DFT results

HSE06 predicts that In4Al2As5Sb in Cm (+1% biaxial strain in the (100) plane) has a computed band gap of 0.86 eV.
PBE gives NiP4Pb3 in I-42m, No. 121 (+2% biaxial strain in the (100) plane, other dimensions held) a density of states within about 0.2 eV of the Fermi level of 0.327 states/eV per atom, an energy relative to the unstrained cell of 7.301 meV/atom and a mean in-plane stress, positive in tension of 2.104 GPa.
WC gives CrLa2O6 in I-42m, No. 121 a computed band gap of 2.40 eV. Measurements on CrLa2O6 (C2/c) find a band gap of 2.39 eV (powder, diffuse reflectance absorption edge).
r2SCAN+SOC gives Sr3AsBi in Pm-3m a formation energy of -1.07 eV per atom.
LDA gives AgInZr2 in P4mm, No. 99 a lowest optical phonon at the zone centre (negative if imaginary) of 105.5 cm⁻¹.
PBE predicts that cubic perovskite lead zirconate (started as Pmmm) (remark: doubtful: it includes the strain energy of another functional's geometry) has an energy relative to the P4mm structure of 37.32 meV/atom.
PW91 predicts that cubic SrVO3 in Pm-3m (+1% biaxial strain in the (111) plane, other dimensions held) has a magnetic moment of 0.00 μB per atom.
r2SCAN gives AuPb2Sn2 in Ccc2 a formation energy of -0.01 eV per atom.
RPBE gives triiron silicide in Fm-3m, No. 225 a magnetic moment of 1.27 μB per atom. In the lab, Fe3Si (Fm-3m) shows a saturation moment per atom of 1.2 μB (saturation magnetization).
rev-vdW-DF2 predicts that GeSi3Sn2 in P3m1, No. 156 has a computed band gap of 0.00 eV.
GLLB-SC predicts that BN in P-6m2 (-3% biaxial strain in the (0001) plane) (remark: doubtful) has a hole mass (harmonic mean over directions) of 1.101 m_e.
GFN1-xTB (tight binding) gives CSi3 in R3m, No. 160 a volume of 16.3 Å³ per atom.